Computed values

| Formula | Space group | Case | Method | Remark | Average volume per atom [Å³/atom] | expt. |
|---|---|---|---|---|---|---|
| AlInN2 | P-4m2 | +2% uniaxial strain along [100] | DFT-r2SCAN | - | 12.9 | - |
| AlAsSeSn | P3m1, #156 | - | optB88-vdW | - | 28.1 | - |
| MgOY$_3$ | Pm-3m, #221 | - | DFT-HSE06 | - | 22.5 | - |
| AlO$_6$V$_3$ | R3, #146 | - | DFT-PBEsol | not the ground state | 9.5 | - |
| In2Al2NP3 | P3m1 | - | PET-MAD-S 1.6 (machine-learned potential) | - | 20.4 | - |
| AgGaZn$_5$ | P4/mmm, #123 | - | MACE-MPA-0 (machine-learned potential) | - | 17.0 | - |
| Ti4CN3 | Cmmm | - | DFT-r2SCAN | - | 9.7 | - |
| KGeSb | R3m | - | PET-OMat-S (machine-learned potential) | - | 33.3 | - |
| As$_4$BGa$_2$In | R3m, #160 | - | DFT-r2SCAN | - | 21.9 | - |
| IrSb3 | Im-3 | -2.4% biaxial strain in the (111) plane | DFT-r2SCAN | - | 24.6 | unstrained IrSb3 (Im-3): volume = 24.76 Å³/atom (diffraction) |
| B$_2$In$_3$P$_4$Sb | R3m, #160 | - | PET-OMat-S (machine-learned potential) | - | 20.2 | - |
| Al$_3$Fe$_6$SiV$_2$ | Cmmm, #65 | - | MACE-MPA-0 (machine-learned potential) | - | 11.4 | - |